[PBE] ordered As2Se1.5S1.5, free-standing 2D crystal, ε = +2% along the shortest lattice translation, zero transverse strain: electron band mass = 1.09 mₑ
[PBEsol] CaPbNb2O6 [P4/mmm]: density = 6.817 g/cm³, avg. NN distance r_NN = 2.158 Å, lattice constant a = 4.001 Å, cell parameter along the c axis = 8.050 Å, ⟨d⟩ from the Nb site to its 6 NNs = 2.005 Å
[PBE+U] ordered Ge0.5Si0.5O2 [C2]: calculated bandgap energy = 4.28 eV
[MACE-MPA-0 (machine-learned potential)] ScZnGaC2 [P-4m2] (remark: without LO-TO splitting): highest phonon wavenumber at q = 0 (without LO–TO splitting) = 550 cm^-1
[PBEsol] EuZnGe [Immm]: magnetization M = 2.33 Bohr magnetons per atom [measured: EuZnGe (hexagonal ZrBeSi-type, P63/mmc): saturation moment per atom = 2.333 μB (single crystal, in a saturating field, 1.8 K, SQUID magnetometry)]
[PBEsol] Zn3S2Se [P-3m1]: atomic volume = 16.6 Å³ per atom
[r²SCAN] CoRuSi4 [P4/mmm] (remark: doubtful: it includes the strain energy of another functional's geometry): E_f = -0.35 eV atom⁻¹
[r²SCAN] AgCuN [P63/mmc]: atomic volume = 12.8 Å³ per atom